Computed values

mBJ run on CuGeF4 in C2/c finished: largest spin moment on one atom = 0.858 μB
DFT (r2SCAN) run on CePt in Cmcm, +1.2% uniaxial strain along [100] finished: magnetic moment = 0.47 μB/atom
TASK run on Mn in P6_3/mmc, 10 GPa finished: density of states within about 0.2 eV of the Fermi level = 1.164 states/eV per atom
MS-B86bl run on GaPtSc2 in P4/mmm, cell parameters taken from Sc2CoGa finished: density of states within about 0.2 eV of the Fermi level = 0.421 states/eV per atom, mean Fermi velocity = 5.008 10⁵ m/s
HSE06+D3 run on CS2 in Cmce (remark: doubtful: two programs disagree under rVV10) finished: lattice constant c = 9.582 Å [measured: a = 6.344, b = 5.524, c = 8.997 Å (single crystal, 143 K, single-crystal X-ray diffraction, on the paper's own axes)]
SevenNet-l3i5 (machine-learned potential) run on RhAuO2 in R-3m finished: elastic constant C44 = 31.26 GPa, Poisson's ratio (Hill average) = 0.390, longitudinal speed of sound in a polycrystal = 4.543 km/s, transverse speed of sound in a polycrystal = 1.926 km/s, elastic Debye temperature = 273.9 K
DFT (PBEsol) run on Sn3Y2 in Cmcm finished: density of states within about 0.2 eV of the Fermi level = 0.559 states/eV per atom
SevenNet-0 (machine-learned potential) run on MgCd7S6Se2 in P3m1 finished: formation energy = -0.72 eV/atom
optB88-vdW run on ZnCsP in P-6m2 finished: elastic constant C13 = 15.43 GPa, elastic constant C33 = 67.59 GPa, elastic constant C44 = 19.52 GPa, Poisson's ratio (Hill average) = 0.235, longitudinal speed of sound in a polycrystal = 4.117 km/s, transverse speed of sound in a polycrystal = 2.424 km/s
hybrid DFT (HSE06) run on Al4GeO4 in Cmc21 finished: calculated smallest direct gap = 3.547 eV
DFT (LDA) run on TaCaO2 in C2/m finished: density of states within about 0.4 eV of the Fermi level = 0.279 states/eV per atom
r2SCAN+rVV10 run on ZrBi2Ag2O4Se2 in I4/mmm finished: electron effective mass = 0.25 m_e
evGW0@r2SCAN run on SnCdK2Br6 in R3 finished: calculated band gap = 3.38 eV
TM run on In4As in P-3m1 finished: density of states within about 0.2 eV of the Fermi level = 0.452 states/eV per atom
DFT (PBEsol) run on Ti2Si3C5 in I-4m2 finished: formation energy = -0.14 eV/atom
MACE-MPA-0 (machine-learned potential) run on FeCuBa2O3S in P4/nmm, -3.6% biaxial strain in (100), no Poisson relaxation finished: energy relative to the unstrained cell = 29.34 meV/atom, mean in-plane stress, positive in tension = -8.535 GPa